When BC2N (P2221) (under uniaxial strain of +2% in the [001] direction) is calculated with DFT-PBEsol, the ΔE vs. the undeformed cell is 5.869 meV atom⁻¹ and the applied uniaxial stress (σ > 0 for tension) is 16.54 GPa. We ran rVV10 on AuSb2GaTe5 (P3m1) and found that its N(E) within ~0.4 eV of EF is 0.438 states/eV per atom. When MoW2N3 (P-6m2) ((0001) in-plane biaxial strain of -1%) is calculated with DFT-PBE, the volume is 10.3 Å3/atom. When Al4SbPAs2 (Pm) (+1.5% uniaxial strain along [001]) is calculated with HSE06@PBE, the computed minimum direct band gap is 1.293 eV. When ScTlSe2 (R-3m) is calculated with HSE03, the computed energy gap is 0.82 eV. When ordered TiS1.25Se0.75 (P3m1) (15% unlike-species pairs, P3m1 ordering) is calculated with GFN1-xTB (tight binding) (remark: doubtful: it relaxed to a cell whose proportions differ from the given one's by over 8%), the volume is 17.9 Å3/atom. We ran DFT-r2SCAN on Zn6CdSe3Te4 (R3m) ((0001)-plane biaxial strain: +3%, cell clamped out of plane) and found that its ΔE vs. the undeformed cell is 16.78 meV atom⁻¹ and its ⟨σ∥⟩ (tension positive) is 3.216 GPa. We ran DFT-PBE on KAgIn2Se4 (I-4) (at 2 GPa) (remark: doubtful: the gap is so narrow that the bands may be crossed or inverted) and found that its computed energy gap is 0.11 eV. When GaAs (P63/mmc) is calculated with CHGNet 0.3.0 (machine-learned potential), the volume is 20.3 Å3/atom. Experiment gives GaAs (F-43m) a volume of 22.59 Å³/atom (diffraction). When Al2Ga3InN6 (Cm) ((001) in-plane biaxial strain of -1%) is calculated with DFT-PBEsol (remark: doubtful), the hole conductivity effective mass (directional harmonic mean) is 0.601 mₑ. We ran WC on ordered Ta0.5Nb0.5As0.375P0.625 (Pm) (remark: doubtful: it includes the strain energy of another functional's geometry) and found that its E_form is -0.90 eV per atom. We ran DFT (LDA) on ordered PbSe0.25Te0.75 (R-3m) ((0001) in-plane biaxial strain of +2.4%) and found that its cell length a is 4.565 angstrom, its lattice constant c is 42.45 angstrom, its density is 8.391 g/cm^3, its mean NN distance is 3.157 angstrom, its shortest bond length from Te to its first coordination sphere is 3.206 angstrom and its largest Te–ligand distance in the first coordination shell is 3.213 angstrom. When wurtzite ZnS (P63mc) (started as wurtzite) is calculated with GW (G0W0@PBE), the computed minimum direct band gap is 3.217 eV. Experimentally, it has a band gap of 3.91 eV (2H, 2 K, gap at Gamma). When MgZnO2 (P3m1) is calculated with DFT-PBEsol, the computed energy gap is 1.69 eV. In experiments on MgZnO2 (alloy, P63mc), the band gap is 4.5 eV (film). When ordered CaSiS1.5Te1.5 (C2/m) is calculated with DFT (LDA), the volume is 23.5 Å3/atom. When Ga2AlP3 (P3m1) (-1.2% biaxial strain in the (0001) plane) is calculated with DFT-PBEsol, the volume is 19.9 Å3/atom.